First-principles data

We ran SevenNet-l3i5 (machine-learned potential) on SrTaO3 (I4/mcm) (+1% uniaxial strain along [110]) and found that its volume per atom is 13.4 Å3/atom.
When ScInN2 (Cm) is calculated with MACE-MPA-0 (machine-learned potential), the heat of formation is -0.81 eV atom⁻¹.
When face-centered cubic Ag (+0.75% biaxial strain in the (111) plane) is calculated with MS-PBEl (remark: doubtful: the k-mesh, or the interpolation on it, may be too coarse), the total energy per atom referenced to zero strain is 0.881 meV/atom and the average in-plane normal stress (+ tensile, − compressive) is 1.244 GPa.
When TaW7 (Immm) is calculated with N12 (remark: doubtful: it includes the strain energy of another functional's geometry), the heat of formation is -0.05 eV atom⁻¹.
We ran GGA-PBEsol on Ba2Mg4NiPt (Pm) and found that its ρ is 5.145 g/cm3, its ⟨d_NN⟩ is 2.829 angstrom, its length of lattice vector a is 8.674 angstrom, its lattice parameter b is 8.131 angstrom, its c-axis length is 8.675 angstrom and its angle β between the conventional lattice vectors a and c is 98.02 degrees.
When Rb2AuNiF6 (Fm-3m) is calculated with LAK (remark: doubtful: it includes the strain energy of another functional's geometry), the heat of formation is -2.41 eV atom⁻¹.
We ran mBEEF on Rb2MnFeC6N6 (Fm-3m) (on the lattice of Cs2MnFeC6N6) (remark: doubtful: a control may not isolate what it is meant to, or may not be quite as described) and found that its net magnetic moment μ is 0.31 μB/atom.
When Hf2FePtSb2 (I-42d) is calculated with HSE, the calculated energy band gap is 1.68 eV.
When CoNi2In3 (P-3m1) is calculated with GGA-PBEsol, the heat of formation is -0.05 eV atom⁻¹.
When SrZn4Ge3 (P4/mmm) is calculated with PBEsol+D3(BJ), the heat of formation is -0.24 eV atom⁻¹.
When BaCu2GeS4 (I-42m) is calculated with AK13, the reciprocal of the direction-averaged inverse hole effective mass is 1.255 m0 and the median energy of optical transitions is 6.414 eV.
We ran GGA-PBEsol on In2Al2BP5 (Cm) (+2.4% biaxial strain in the (010) plane, other dimensions held) and found that its calculated energy band gap is 0.64 eV.
We ran v2-sregTM on Pt2NiAl3 (P-4m2) (at 8 GPa) and found that its density of states within about 0.2 eV of the Fermi energy is 0.477 states/eV per atom.
When Au4Ag2Sn3 (C2/m) is calculated with PET-OMAD-S (machine-learned potential), the heat of formation is -0.08 eV atom⁻¹.
We ran OFR2 on Ni3Cd (I4/mmm) and found that its volume per atom is 12.4 Å3/atom.
We ran LAK on Ba2BiSbO6 (C2/m) and found that its heat of formation is -2.34 eV atom⁻¹.
Experiment gives ZrO2 (Fm-3m) a volume of 10.99 Å³/atom (diffraction). We ran r²SCAN on cubic ZrO2 (Fm-3m) and found that its volume per atom is 11.0 Å3/atom.
We ran rev-vdW-DF2 on V2SSe3 (Pmn21) (on the lattice of Sn2SSe3) and found that its calculated energy band gap is 0.00 eV.
We ran LDA on YScCTe (P63mc) and found that its volume per atom is 19.0 Å3/atom.
When Al2B2P3As (P3m1) is calculated with LDA, the volume per atom is 15.9 Å3/atom.
When Hf3Sn (Pm-3m) is calculated with GGA-PBEsol (remark: doubtful: two programs disagree under PBEsol), the reflectance R at λ = 589 nm is 52.06 %, the optical extinction coefficient at a wavelength of 589 nm is 2.955 and the optical constant n at 193 nm is 1.719.
We ran SCAN+rVV10 on Tl3ClBr2 (P-3m1) and found that its volume per atom is 34.6 Å3/atom.
When Ti2Ag3 (I4/mmm) is calculated with SCAN+rVV10, the density of states within about 0.2 eV of the Fermi energy is 0.618 states/eV per atom, the near-E_F spin polarization is 3.24 % and the largest single-site spin moment (m_max) is 0.815 μB.
We ran M06-SX on K2BaIrO4 (I-4m2) (+2% biaxial strain in the (001) plane, other dimensions held) and found that its calculated energy band gap is 3.02 eV.
Experiment gives RbYbS2 (R-3m) a volume of 26.11 Å³/atom (293 K, diffraction). We ran MS2 on RbYbS2 (P63/mmc) and found that its volume per atom is 26.0 Å3/atom.
We ran GGA-PBEsol on NbAlCo (P63/mmc) and found that its volume per atom is 13.9 Å3/atom.
When BaW7O9 (P4/mmm) (on the lattice of BaNb7O9) is calculated with HSE, the calculated energy band gap is 0.00 eV.
We ran r²SCAN+D3(BJ) on OsSb6O12 (R-3) and found that its density of states within about 0.4 eV of the Fermi energy is 0.321 states/eV per atom.
We ran LDA on Y2Ni2Al (Immm) and found that its calculated energy band gap is 0.00 eV.
When IrPt5Cu4 (P4/mmm) is calculated with GGA-PBEsol, the volume per atom is 13.5 Å3/atom.
When CaSnO3 (R-3) (+1.5% shear strain between [0001] and [1-100]) is calculated with GLLB-SC (remark: doubtful), the reciprocal of the direction-averaged inverse hole effective mass is 2.665 m0.
When Ag13In3 (Amm2) (+2% uniaxial strain along [100]) is calculated with MACE-MPA-0 (machine-learned potential), the total energy per atom referenced to zero strain is 0.741 meV/atom and the σ_uniaxial (tensile > 0) is 0.661 GPa.